Crystal, Space group, Functional, Calculated band-gap energy [eV], experiment
GaKSbH, No. 156, DD-r2SCANH with spin-orbit coupling, 1.54, -
CdSr₂Cl₄F₂, No. 115, HSE, 4.75, -
K₃Ta₃O₁₂B₂, No. 189, HSE, 4.25, "band gap 4.1 eV (powder, solid-state synthesis, later study)"
rock-salt SrS, No. 225, optB86b-vdW, 2.44, "band gap 4.32 eV (an indirect gap, at an unstated temperature)"
orthorhombic Y(CO₃)(OH), -, G0W0 with spin-orbit coupling, 8.75, -
Ti₄Cd₃S₈Cl₆, No. 12, r2SCAN+D4, 0.77, -
In₂Ba₃N₄, No. 15, HSE, 2.04, -
CsSnBr2F, P21/c, r2SCAN+rVV10, 2.43, -
CsNbAs₂O₈, No. 12, HSE, 4.13, -
Cd₃BaLiP₃, No. 160, HSE, 1.48, -
Ba3GeBr2, P-3m1, r2SCAN+rVV10, 0.41, -
RhSbTe, No. 14, HSE, 0.00, -
ScRhH4, P4/mmm, r²SCAN, 0.00, -
Sn₂NaKO₃, No. 1, GGA-PBEsol, 1.72, -
RbHg(NO2)3, R3, GW (G0W0 from r2SCAN), 3.33, -
PdPtP4, P21/c, HSE, 0.67, -
Ag₃CoC₆N₆, No. 162, TASK, 3.58, -
defect chalcopyrite CdIn2Se4, I-4, DD-r2SCANH with spin-orbit coupling, 2.06, "band gap 1.3 eV (β, indirect, absorption edge)"
BiBaNaF₆, No. 143, G0W0 with spin-orbit coupling, 7.35, -
Ga₃LiNa₂Te₆, No. 43, r2SCAN+rVV10, 2.09, -
Be₂PdRh, No. 123, r²SCAN, 0.00, -
brannerite-type MgV2O6, C2/m, HSE, 4.15, -
Bi₃YTe₄, No. 221, GGA-PBE, 0.00, -
V₂SrO₆, No. 12, DD-r2SCANH with spin-orbit coupling, 5.73, -